Calculated properties

Formula  Space group  Case  measured  Functional  Remark  Result
BaPbCl₄ (101) surface  P4/mmm  film thickness 8.2 Å  -  rSCAN  -  ionization potential 7.2 eV
Cu₂TiTe₃  P2₁/m  isolated sheet, N = 2 layers  -  TASK  -  theoretical lowest direct band-gap energy E_dir 0.151 eV
B₃N₂As  I4̄m2  V_{B}⁰ (next to 4 N), 30-atom host supercell  -  DFT (r2SCAN)  -  theoretical maximum bandgap in the neighbourhood of the Fermi energy 0.983 eV; theoretical energy gap between occupied and unoccupied states 0.000 eV
La₄YGa₅  P4/mmm  -  -  r2SCAN+SOC  -  density of states N(E) averaged over approximately EF ± 0.2 eV 0.502 states/eV per atom
Pt3Ni5  C2/m  -  -  hybrid DFT (HSE06)  doubtful: the cells may be in different spin or electronic states, so their differences needn't come from the stated change  density of states N(E) averaged over approximately EF ± 0.4 eV 0.277 states/eV per atom; spin polarisation of the electronic states near the Fermi level -6.87 %; largest on-site spin moment 1.261 μ_B
open-framework silicon (Si24)  Cmcm  Cl_{Si} (site 1 of 3), sublattice concentration 1/60  -  TM  doubtful: it includes the strain energy of another functional's geometry  substitution energy E_sub 1.9 eV
Y₂Ag₂TeS₃  Cm  -  -  DFT (r2SCAN)  -  transverse elastic wave velocity in the polycrystal 2.297 km s⁻¹; ΘD (elastic) 266.3 K
LiZn₂AlO₄  I4̄2m  -  -  PBE0  -  theoretical maximum bandgap in the neighbourhood of the Fermi energy 5.070 eV; theoretical energy gap between occupied and unoccupied states 5.070 eV
TiCuAl2  P1  -  -  DFT (r2SCAN)  -  density of states N(E) averaged over approximately EF ± 0.4 eV 0.608 states/eV per atom
RbGeF₂Cl (010) surface  P2₁/m  film thickness 15.0 Å  -  HISS  -  theoretical band-gap energy 5.1 eV
SrYNi₂Ge₄  C2  Ba_{Sr}, sublattice concentration 1/4  -  DFT (r2SCAN)  -  lattice parameter a 4.258 Å; b-axis length 17.05 Å; lattice parameter c 4.152 Å; mean distance between the dopant and its 15 nearest neighbours 3.300 Å; relative change in volume per atom 1.311 %
In₂Ga₃P₂Sb₃  Cm  Ga_{In}⁰ (next to 2 P and 2 Sb), 30-atom supercell, referenced to the pure elements  -  PBEsol+D3(BJ)  doubtful: it includes the strain energy of another functional's geometry  formation enthalpy 0.0 eV
Pd₅SnSi  P4/mmm  Al_{Si}, sublattice concentration 1/4  -  r2SCAN+SOC  doubtful: it includes the strain energy of another functional's geometry  substitution energy E_sub 0.3 eV
orthorhombic tin(II) sulfide  Pnma  Rh_{Sn}, sublattice concentration 1/16  undoped SnS (orthorhombic, Pnma): band gap 1.07 eV (ceramic)  GW (G0W0@r2SCAN)  -  theoretical maximum bandgap in the neighbourhood of the Fermi energy 0.531 eV; theoretical energy gap between occupied and unoccupied states 0.531 eV
Mg₃ZnSi₂O₈  P3̄m1  Ga_{Si}, sublattice concentration 1/6  -  DFT-PBEsol  -  net spin magnetization integrated over the cell 0.997 μ_B; largest on-site spin moment 0.097 μ_B
MgHg₂Te₃  Cmc2₁  -  -  HISS  -  theoretical band-gap energy 1.4 eV